At the HSE06 hybrid DFT level, orthorhombic LiBe4P3 (Cmcm, no. 63) shows a calculated smallest direct gap of 2.13 eV, a theoretical density of 2.14 g/cm3 and an E_hull (compound itself excluded from the hull) of -8 meV atom⁻¹. According to HSE06 hybrid DFT, rhombohedral InGeTe3 (R-3, no. 148) has a calculated smallest direct gap of 1.04 eV. At the HSE06+D3 level, orthorhombic BeHCl (Cmc21, no. 36) shows a calculated smallest direct gap of 7.08 eV, a theoretical density of 1.81 g/cm3 and an E_hull (compound itself excluded from the hull) of 2 meV atom⁻¹. According to HSE06 hybrid DFT, LiPrO2 (P21/c) (remark: 4f levels left out) has a calculated smallest direct gap of 5.31 eV. At the HSE06 hybrid DFT level, monoclinic Ca2InTaO6 (P21/c, no. 14) shows a calculated smallest direct gap of 5.85 eV and a calculated energy gap including spin-orbit interaction of 5.62 eV. According to HSE06 hybrid DFT, orthorhombic Pb(BF4)Cl (Pmn21, no. 31) has a calculated smallest direct gap of 5.77 eV. According to HSE06 hybrid DFT, orthorhombic MgTa2N4 (Cmcm, no. 63) has a calculated smallest direct gap of 1.91 eV, a calculated energy gap including spin-orbit interaction of 1.32 eV, a theoretical density of 9.50 g/cm3 and an E_hull (compound itself excluded from the hull) of 100 meV atom⁻¹. According to r2SCAN+rVV10, 2H-molybdenum(IV) telluride has a calculated smallest direct gap of 1.09 eV. Experimentally, it has a smallest direct gap of 1.06 eV (spectroscopic ellipsometry). At the HSE06 hybrid DFT level, LN-type zinc metatitanate shows a calculated smallest direct gap of 4.65 eV. Measurements on ZnTiO3 (R-3) find a band gap of 3.1 eV. At the HSE06 hybrid DFT level, MoO(PO4) (P4/n) shows a calculated smallest direct gap of 2.78 eV. According to DFT (PBEsol), tetragonal TiSn2O4 (P42/mbc, no. 135) has a calculated smallest direct gap of 1.11 eV and a calculated energy gap including spin-orbit interaction of 1.04 eV. In the lab, it shows a band gap of 1.5 eV (powder, surface photovoltage spectroscopy). According to HSE06 hybrid DFT, orthorhombic AgSbTe (Pnma, no. 62) has a calculated smallest direct gap of 0.17 eV, a calculated energy gap including spin-orbit interaction of 0.00 eV, a theoretical density of 5.89 g/cm3 and an E_hull (compound itself excluded from the hull) of 5 meV atom⁻¹. According to r2SCANh, rhombohedral ErBiO3 (R3c, no. 161) (remark: 4f levels left out) has a calculated smallest direct gap of 4.53 eV and a calculated energy gap including spin-orbit interaction of 3.97 eV. At the HSE06 hybrid DFT level, monoclinic dilead trioxide (P21/c, no. 14) shows a calculated smallest direct gap of 2.17 eV and a calculated energy gap including spin-orbit interaction of 1.97 eV. According to r2SCAN+U, zircon erbium vanadate (remark: 4f levels left out) has a calculated smallest direct gap of 3.37 eV. According to HSE06 hybrid DFT, orthorhombic Gd2ZrO5 (Pnma, no. 62) has a calculated smallest direct gap of 5.43 eV. At the HSE06 hybrid DFT level, tetragonal AgZn2AlSe4 (I-42m, no. 121) shows a calculated smallest direct gap of 2.21 eV. According to HSE06 hybrid DFT, rhombohedral GaAl4Sb5 (R3m, no. 160) has a calculated smallest direct gap of 1.37 eV. Experimentally, Al0.8Ga0.2Sb (alloy, F-43m) has a band gap of 1.49 eV (300 K, cast ingot, p-type 8.6e17 to 2.8e18 cm-3, optical). At the HSEsol level, tetragonal AgCu2SbTe4 (I-42m, no. 121) shows a calculated smallest direct gap of 0.33 eV, a calculated energy gap including spin-orbit interaction of 0.00 eV, a theoretical density of 6.29 g/cm3 and an E_hull (compound itself excluded from the hull) of 10 meV atom⁻¹. At the r2SCANh level, monoclinic Ag2HgGeTe3S (Cm, no. 8) shows a calculated smallest direct gap of 0.76 eV, a calculated energy gap including spin-orbit interaction of 0.65 eV, a theoretical density of 6.31 g/cm3 and an E_hull (compound itself excluded from the hull) of 30 meV atom⁻¹. At the HSE06 hybrid DFT level, tetragonal In2GaP3 (I-4m2, no. 119) shows a calculated smallest direct gap of 1.59 eV. At the HSE06 hybrid DFT level, monoclinic SrGeSe2 (P21/c, no. 14) shows a calculated smallest direct gap of 2.11 eV and a calculated energy gap including spin-orbit interaction of 2.10 eV. According to HSE06 hybrid DFT, antifluorite potassium monoxide (Fm-3m, no. 225) has a calculated smallest direct gap of 3.77 eV. According to HSE06 hybrid DFT, monoclinic AgBi3O6 (P2/m, no. 10) has a calculated smallest direct gap of 1.65 eV.